| crystal | space group | measured | functional | result |
|---|---|---|---|---|
| La1 O9 V3 | P2₁/m | - | r2SCAN, of the electrons alone, at long wavelengths | refractive index 2.073; birefringence 0.164 |
| BaSn3S4 | R3m | - | r2SCAN+rVV10 | mean mass of the heavier carrier 0.45 mₑ |
| Fe1 H2 Ta2 | I4/mmm | - | r²SCAN | net magnetic moment 0.0 μB per atom |
| S5 Sc4 Tb1 | R3̄m | - | r²SCAN | shear modulus 56 GPa; Young's modulus 144 GPa |
| Ca1 Na2 O4 Si1 | I4̄ | Ca1 Na2 O4 Si1 (P213): volume = 13.08 Å³/atom (diffraction) | r²SCAN | volume 14 Å³ per atom |
| kyawthuite (BiSbO₄) | - | - | vdW-DF-cx | formation energy -1.4 eV per atom |
| Cl1 Sr1 Te2 | Cmcm | - | r2SCAN+rVV10 | net magnetic moment 0.0 μB per atom |
| Heusler ScCu₂Al | - | - | PBEsol with the coupling to phonons | Sommerfeld coefficient γ 4.74 mJ/(mol K²) |
| Au1 Li1 Te1 | F4̄3m | - | r2SCAN+rVV10 | bulk modulus 62 GPa |
| orthorhombic PdSe₂ | - | - | r2SCAN+rVV10, for the best-conducting or the mean polarisation | photon energy at which transitions between bands give an ε2 of 1 for the best-conducting or the mean polarisation 0.77 eV |
| Pb2 Ru1 Zr6 | P6̄2m | - | r2SCAN with the coupling to phonons | Sommerfeld coefficient γ in r2SCAN 49.04 mJ/(mol K²) |
| Sc2ZrN3 | P4/nmm | - | r²SCAN | resistivity at 300 K of a square wire 8 nm wide in r2SCAN 32.8 μΩ cm |
| zinc-blende BePo | - | - | r²SCAN | electronic permittivity by r2SCAN 8.37 |
| Ag2 Au1 Lu3 O6 | C2/m | - | r²SCAN | hole mass in the heaviest direction 1.44 mₑ; holes' distance to the next band at their edge 0.63 eV; electrons' least distance to the next band, among the states near their edge 1.61 eV; holes' least distance to the next band, among the states near their edge 0.07 eV |
| Bi2 Na1 Se4 Tl1 | R3̄m | - | HSE | theoretical least direct gap 1.04 eV |
| L12 LaPd3 | Pm-3m | - | r²SCAN | resistivity at 300 K 8 μΩ cm |
| Rb3Au3Bi2 | R-3m | - | r²SCAN | formation energy -0.4 eV per atom |
| H3 Li1 N2 W1 | P6̄m2 | - | HSE | theoretical least direct gap 2.73 eV |
| Be1 Cd1 P4 Si1 | I4̄ | - | r2SCAN+rVV10 | theoretical least direct gap 1.03 eV |
| Lu2 Ru1 Zn1 | Fm3̄m | - | r²SCAN | formation energy -0.4 eV per atom |
| Cl5 Cs2 In1 Zn1 | I4/mcm | - | HSE | theoretical least direct gap 4.64 eV |
| Ge1 La3 Tl4 | I4/mcm | - | PBEsol, quasi-harmonic to first order | mean linear thermal expansion at 300 K by PBEsol 15.4 10⁻⁶/K; mean linear thermal expansion from 300 to 1000 K by PBEsol 15.8 10⁻⁶/K; mean Grüneisen parameter at 300 K by PBEsol 1.81; thermal pressure coefficient at 300 K by PBEsol 2.67 MPa/K |
| Hf1 Ni1 Rh6 | P4/mmm | - | the learned potential PET-OMATPES, at its own relaxed structure and not DFT's | volume, as a learned potential alone relaxes it 14.12 Å³ per atom; formation energy, as a learned potential alone relaxes it -0.356 eV per atom; energy above rivals, as a learned potential alone relaxes it 47 meV per atom |
| K3Ag3Sb2 | R-3m | - | HSE | theoretical band gap 1.7 eV |